crystal & symmetry & case & method & remark & result & observed \\
\hline
Ni$_{4}$PtZn$_{5}$ & C2/m, no. 12 & [100] axis strained uniaxially by +1.5% & PET-OMat-S (machine-learned potential) & - & energy relative to the unstrained structure 0.965 meV per atom; tension-positive uniaxial stress 1.670 GPa & - \\
Co$_{8}$TiW$_{3}$ & P$\bar{4}$m2, no. 115 & - & GGA-PBEsol & - & crystallographic density D$_{x}$ 12.74 g cm⁻³; ⟨d$_{NN}$⟩ 2.431 Å; a 4.622 Å; unit-cell edge length c 6.533 Å; avg. NN distance at the W site (16 neighbors) 2.737 Å & - \\
WMoSe4 & C2/m & -1.5% uniaxial strain along [010] & optB88-vdW & doubtful & m$_{e}$* 0.50 m₀ & - \\
TaSe2 & - & sheet & GGA-PBEsol & - & ⟨d$_{NN}$⟩ 2.585 Å; vertical height h between the lowest and highest atoms 3.312 Å; a 3.438 Å; avg. NN distance at the Se site (3 neighbors) 2.585 Å & - \\
WO3 & P4/nmm & - & GGA-PBEsol & - & calculated bandgap energy 0.50 eV & WO3 (monoclinic, P21/c): band gap = 2.8 eV \\
Cu$_{2}$InO$_{4}$Sc & P312, no. 149 & - & GGA-PBE & doubtful: it includes the strain energy of another functional's geometry & ΔE$_{f}$ -1.69 eV atom⁻¹ & - \\
GaAlN2 & Cm & - & HSE03 & - & calculated bandgap energy 4.04 eV & - \\
TaNbC2 & R-3m & +2.25% uniaxial strain along [0001], other dimensions held & MACE-MPA-0 (machine-learned potential) & - & lowest ω$_{opt}$(Γ) (< 0 if imaginary) 78.82 cm^-1 & - \\
GeSiW$_{2}$ & P$\bar{6}$m2, no. 187 & - & r²SCAN & - & lowest ω$_{opt}$(Γ) (< 0 if imaginary) 148.0 cm^-1 & - \\
D03 Fe$_{3}$Ga & Fm$\bar{3}$m, no. 225 & - & LDA & - & total magnetic moment per atom 1.53 μ_B/atom & - \\
2H-SnS2 & P-3m1 & - & PBE+D3(BJ) & - & lowest ω$_{opt}$(Γ) (< 0 if imaginary) 199.6 cm^-1; ε$_{∞}$ (isotropic average) 8.057 & electronic permittivity = 5.7 (along c) \\
MoO$_{5}$V & P4/n, no. 85 & under biaxial strain of +1.2% in the (001) plane & rev-vdW-DF2 & - & a 6.673 Å; unit-cell edge length c 4.257 Å; crystallographic density D$_{x}$ 3.975 g cm⁻³; ⟨d$_{NN}$⟩ 1.736 Å; shortest V–neighbor distance in the first coordination shell 1.619 Å; longest V–neighbour distance in the first coordination sphere 1.619 Å & unstrained MoO5V (P4/n): a = 6.608 Å \\
Mo$_{2}$N$_{3}$Ta & P$\bar{6}$m2, no. 187 & - & GGA-PBEsol & without LO-TO splitting & top zone-centre optical mode 621 cm^-1 & - \\
Si$_{4}$TiZr & C2/m, no. 12 & under biaxial strain of +1.6% in the (100) plane & GGA-PBEsol & - & DOS within ~0.4 eV of E$_{F}$ 0.286 states/eV per atom; energy relative to the unstrained structure 7.653 meV per atom; half-trace of the in-plane stress tensor (compression negative) 4.995 GPa & - \\
CdSe$_{4}$TiZn & I$\bar{4}$, no. 82 & under biaxial strain of -1.5% in the (001) plane & revPBE & - & calculated direct gap E$_{g}$,dir 1.301 eV & - \\
Li3Bi2PS6 & P-3m1 & - & GGA-PBE & - & ΔE$_{f}$ -0.61 eV atom⁻¹ & - \\
Br$_{3}$Cl$_{3}$Rb$_{2}$Te & R3m, no. 160 & [11$\bar{2}$0] axis strained uniaxially by +4.5% & LAK & - & calculated direct gap E$_{g}$,dir 2.692 eV & - \\
As$_{2}$Mn$_{2}$PtRu & Pmn2$_{1}$, no. 31 & - & GGA-PBEsol & - & DOS within ~0.4 eV of E$_{F}$ 0.506 states/eV per atom; degree of spin polarisation around E$_{F}$ -13.27 %; largest local magnetic moment (spin contribution) 3.216 Bohr magnetons & - \\
CuPt-ordered AsGa$_{2}$Sb & R3m, no. 160 & - & GGA-PBE & - & average volume per atom 27.0 Å³/atom & - \\
C$_{5}$Si$_{4}$Sn & R3m, no. 160 & under biaxial strain of -1% in the (0001) plane & PBE+D3 & - & harmonic mean of the directional hole effective masses 0.609 m₀ & - \\
Ir2RhAl3 & P4/mmm & - & GGA-PBEsol & - & ΔE$_{f}$ -0.98 eV atom⁻¹ & - \\
NiAg3 & Pm-3m & - & GGA-PBEsol & - & Fermi velocity averaged over the Fermi surface 4.459 10⁵ m/s & - \\
Cu3Au3Sn2 & P-6m2 & -0.8% biaxial strain in the (10-10) plane & GGA-PBEsol & - & unit-cell edge length c 4.208 Å; crystallographic density D$_{x}$ 12.72 g cm⁻³; ⟨d$_{NN}$⟩ 2.718 Å; longest Au–neighbour distance in the first coordination sphere 3.230 Å; ε$_{zz}$ (z normal to the (10$\bar{1}$0) plane) 1.562 % & - \\
Ba$_{3}$O$_{7}$Sn$_{2}$ & I4/mmm, no. 139 & - & GGA-PBE & doubtful & harmonic mean of the directional hole effective masses 1.441 m₀ & - \\
NiPtSi$_{2}$ & Pmn2$_{1}$, no. 31 & [010] axis strained uniaxially by +1.5% & GGA-PBE & - & longest Ni–neighbour distance in the first coordination sphere 2.857 Å; avg. transverse strain ε$_{T}$ -0.492 % & - \\
Al$_{8}$MoTi$_{3}$ & Amm2, no. 38 & - & MACE-MPA-0 (machine-learned potential) & without LO-TO splitting & top zone-centre optical mode 339 cm^-1 & - \\
Al$_{5}$InN$_{6}$ & Cm, no. 8 & [100] axis strained uniaxially by -1.5% & PBEsol+D3(BJ) & - & m$_{e}$* 0.31 m₀ & - \\
CCo$_{3}$Li & Pm$\bar{3}$m, no. 221 & FM state & RPBE & - & DOS within ~0.2 eV of E$_{F}$ 0.965 states/eV per atom; degree of spin polarisation around E$_{F}$ -78.56 %; largest local magnetic moment (spin contribution) 0.734 Bohr magnetons & - \\
AlInN$_{4}$Sc$_{2}$ & Imma, no. 74 & - & GGA-PBEsol & - & calculated direct gap E$_{g}$,dir 0.930 eV & - \\
CaVCrO4 & Imma & - & GGA-PBEsol & - & crystallographic density D$_{x}$ 4.245 g cm⁻³; ⟨d$_{NN}$⟩ 2.028 Å; a 6.015 Å; unit-cell edge length b 6.145 Å; unit-cell edge length c 8.764 Å; avg. NN distance at the Ca site (4 neighbors) 2.156 Å & - \\
PbSnCdSe3 & I4mm & - & r²SCAN & - & calculated bandgap energy 0.00 eV & - \\
SeTeZn$_{2}$ & R3m, no. 160 & - & TPSS & doubtful: it includes the strain energy of another functional's geometry & ΔE$_{f}$ -0.52 eV atom⁻¹ & - \\